First-principles data

Compound  Symmetry  lab value  Theory  Remark  Result
BP  P42/mnm  BP (F-43m): Poisson's ratio = 0.19, Vickers hardness = 28 GPa (polycrystal, load 10 N, Vickers microhardness), Debye temperature = 985 K  DFT (r2SCAN)  -  C44 145.7 GPa; VRH Poisson's ratio 0.167; Vickers hardness HV from an empirical formula 20.17 GPa; isotropic aggregate VP 10.88 km s⁻¹; speed of sound (shear waves, polycrystal) 6.875 km s⁻¹; Debye temperature from elastic constants 976.3 K
Sr3Ca4  I4/mmm  -  PET-MAD-S 1.6 (machine-learned potential)  doubtful: it relaxed to a cell whose proportions differ from the given one's by over 8%  C44 16.34 GPa; VRH Poisson's ratio 0.293; isotropic aggregate VP 3.425 km s⁻¹; speed of sound (shear waves, polycrystal) 1.855 km s⁻¹; Debye temperature from elastic constants 169.3 K
Co2FeMn  I-4m2  -  SevenNet-l3i5 (machine-learned potential)  -  C44 188.7 GPa; VRH Poisson's ratio 0.265
V4WRu  P4/mmm  -  PET-OMat-S (machine-learned potential)  -  C44 67.03 GPa; VRH Poisson's ratio 0.332; isotropic aggregate VP 5.794 km s⁻¹; speed of sound (shear waves, polycrystal) 2.903 km s⁻¹; Debye temperature from elastic constants 403.8 K
NiMo2Ti3  P4/mmm  -  SevenNet-0 (machine-learned potential)  -  C44 11.06 GPa; VRH Poisson's ratio 0.446
MgZnGa  P-6m2  -  PET-OMat-S (machine-learned potential)  -  C44 13.51 GPa; VRH Poisson's ratio 0.365; isotropic aggregate VP 4.067 km s⁻¹; speed of sound (shear waves, polycrystal) 1.874 km s⁻¹; Debye temperature from elastic constants 239.3 K
Ga2SeS4  I4/m  -  PET-MAD-S 1.6 (machine-learned potential)  -  C44 20.31 GPa; highest Γ-point phonon frequency of the simulation cell 401.5 cm^-1; VRH Poisson's ratio 0.145; isotropic aggregate VP 4.080 km s⁻¹; speed of sound (shear waves, polycrystal) 2.628 km s⁻¹; Debye temperature from elastic constants 305.2 K
NiCo2Fe2  R3m  -  EAM (force field)  -  C44 43.67 GPa; VRH Poisson's ratio 0.354; isotropic aggregate VP 5.062 km s⁻¹; speed of sound (shear waves, polycrystal) 2.404 km s⁻¹; Debye temperature from elastic constants 359.6 K
PoSbBr  P3m1  -  PET-MAD-S 1.6+D3(BJ) (machine-learned potential)  -  C44 16.74 GPa; VRH Poisson's ratio 0.298
SnAl2MgO6  R3  -  DFT (r2SCAN)  -  C44 110.6 GPa; VRH Poisson's ratio 0.255; isotropic aggregate VP 8.535 km s⁻¹; speed of sound (shear waves, polycrystal) 4.894 km s⁻¹; Debye temperature from elastic constants 759.0 K
Co2MnGe  I4/mmm  -  SevenNet-0 (machine-learned potential)  -  C44 40.23 GPa; VRH Poisson's ratio 0.455; isotropic aggregate VP 4.779 km s⁻¹; speed of sound (shear waves, polycrystal) 1.374 km s⁻¹; Debye temperature from elastic constants 204.9 K
Cu3Au5  P4/mmm  -  EAM (force field)  -  C44 60.85 GPa; VRH Poisson's ratio 0.384; isotropic aggregate VP 3.393 km s⁻¹; speed of sound (shear waves, polycrystal) 1.473 km s⁻¹; Debye temperature from elastic constants 200.5 K
CrNi4  I4/m  -  MACE-MPA-0 (machine-learned potential)  -  C44 139.0 GPa; VRH Poisson's ratio 0.290; isotropic aggregate VP 6.270 km s⁻¹; speed of sound (shear waves, polycrystal) 3.410 km s⁻¹; Debye temperature from elastic constants 508.0 K
tetragonal Rh2MnSb  -  -  MACE-MPA-0 (machine-learned potential)  -  C44 69.28 GPa; VRH Poisson's ratio 0.368; isotropic aggregate VP 4.895 km s⁻¹; speed of sound (shear waves, polycrystal) 2.236 km s⁻¹; Debye temperature from elastic constants 299.2 K
Cu4C4N4Se3S  R3m  -  PET-OMat-S (machine-learned potential)  -  C44 10.39 GPa; highest Γ-point phonon frequency of the simulation cell 2178 cm^-1; mixing energy relative to CuCNS and CuCNSe in the R3m structure 1.469 meV atom⁻¹; VRH Poisson's ratio 0.329; isotropic aggregate VP 4.418 km s⁻¹; speed of sound (shear waves, polycrystal) 2.230 km s⁻¹
Sc6IrO12  R-3  -  MACE-MPA-0+D3(BJ) (machine-learned potential)  -  C44 79.63 GPa; VRH Poisson's ratio 0.321; isotropic aggregate VP 7.046 km s⁻¹; speed of sound (shear waves, polycrystal) 3.618 km s⁻¹; Debye temperature from elastic constants 535.7 K